Co2GaY3 (P4/mmm, #123), constrained to the Sc3Co2Ga lattice | HSE03 | lowest q = 0 optical phonon frequency ν_opt (minus sign if imaginary) 85.94 cm^-1
GeMo2Si (Cmmm, #65) | PET-OMat-S (machine-learned potential) | V/N 15.2 Å^3/atom
CdSTe3Zn3 (R3m, #160) | LDA | V/N 26.4 Å^3/atom
MoNi6Zn (P4/mmm, #123), constrained to the MoPd6Zn lattice | AM05 (remark: doubtful: the average over energy may be far from the value at the Fermi level itself, and can even change the other way) | average DOS within approximately ±0.2 eV of the Fermi level 0.683 states/eV per atom
Fe3Mn2Pt (Cmmm, #65), constrained to the Fe3PtPd2 lattice | PBEsol+DMFT | largest lasting magnetic moment of any d shell in the paramagnetic regime 3.303 Bohr magnetons | largest instantaneous d-shell magnetic moment 3.543 Bohr magnetons
CoMg2Sn (P63/mmc, #194) | PBEsol | average DOS within approximately ±0.2 eV of the Fermi level 0.571 states/eV per atom
β-ZrSi (Cmcm) | PET-OMat-S (machine-learned potential) | V/N 17.7 Å^3/atom [experiment: volume 17.49 Å³/atom (diffraction)]
Cd2Ge2P3Sb (C2, #5) | LDA | formation energy from the elements -0.03 eV atom⁻¹
CsCu4S3 (P4/mmm, #123) | PBEsol (remark: doubtful) | ab-plane electron-phonon resistivity at 300 K 60.51 uOhm cm | e-ph resistivity at 300 K (I ∥ c) 770.7 uOhm cm | electron-phonon coupling constant λ 0.801 | 300 K electron mean free path 3.563 nm
As2In4NP (Cm, #8), under uniaxial strain of +3% in the [001] direction | PBEsol | energy relative to the unstrained structure 4.638 meV/atom | σ_uniaxial (tensile > 0) 2.102 GPa
Al4Ga2Sr (Cmmm, #65) | r2SCAN | average DOS within approximately ±0.2 eV of the Fermi level 0.443 states/eV per atom
Ga2Mg6Sr (P4/mmm, #123) | TM (remark: doubtful: the cell isn't fully relaxed) | average DOS within approximately ±0.4 eV of the Fermi level 0.383 states/eV per atom
Ca2SeH2 (I4/mmm), on the lattice of Sr2SeH2 | PBEsol | lowest q = 0 optical phonon frequency ν_opt (minus sign if imaginary) 40.43 cm^-1 | orientationally averaged electronic relative permittivity εr,∞ 5.588 | n_avg (long-wavelength limit, mean over directions) 2.364 | optical anisotropy Δn (ne − no) -0.002
Hg3Te5Zn2 (I-4m2, #119), under uniaxial strain of -2.4% in the [001] direction | r2SCAN | lowest q = 0 optical phonon frequency ν_opt (minus sign if imaginary) 16.89 cm^-1
AlGaLaY (Amm2, #38) | MACE-MPA-0 (machine-learned potential) | bulk modulus B0 42 GPa
CLuSSc (R3m, #160) | r²SCAN+SOC | V/N 16.3 Å^3/atom
AlInRaTe4 (I222, #23), under uniaxial strain of -1.2% in the [100] direction | HSE06 | calculated bandgap 1.90 eV
CuZn2Zr3 (P4mm, #99) | PBEsol | electrical resistivity at 300 K 54.6 uOhm cm
Br2CdCl4CsIn (C2, #5) | r2SCAN | low-frequency dielectric constant 6.4
CaCoOS (Cmc21, #36) | PBEsol | formation energy from the elements -1.60 eV atom⁻¹
Cd2Mg3STe4 (R3m, #160) | PET-MAD-S 1.6+D3(BJ) (machine-learned potential) | formation energy from the elements -0.89 eV atom⁻¹
CaO (F-43m) | AM05 | orientationally averaged electronic relative permittivity εr,∞ 3.287 | n_avg (long-wavelength limit, mean over directions) 1.813 | optical anisotropy Δn (ne − no) 0.000 [experiment: CaO (NaCl type, Fm-3m): electronic permittivity 3.28; CaO (cubic, Fm-3m): refractive index 1.838 (at 589 nm, 298 K)]
CsGaH6LiRb (P3m1, #156) | mBEEF | V/N 16.4 Å^3/atom
zinc-blende MgSe (F-43m, #216) | HSE06 | calculated bandgap 3.64 eV [experiment: band gap 4.0 eV (zincblende)]